rigid-ion Morse (force field) run on ordered Mg0.25Zn0.75O in P3m1, -3.6% (0001) biaxial strain finished: atomic volume = 11.4 Å3/atom
HSE06@PBE run on KYS2 in R-3m, -1.5% uniaxial strain along [1-100] finished: theoretical E_gap = 3.35 eV [expt.: KYS2 (R-3m): band gap = 4.01 eV (doped, band edge in photoluminescence excitation)]
PET-MAD-S 1.6 (machine-learned potential) run on dipalladium silicide in P-62m, +2.4% [1-100] uniaxial strain finished: energy difference ΔE with respect to the unstrained lattice = 2.203 meV/atom, uniaxial stress σ (positive in tension) = 2.119 GPa
DFT-PBE run on zirconium manganese tin germanide (ZrMn6Sn4Ge2) in P6/mmm finished: largest on-site spin moment = 2.310 μ_B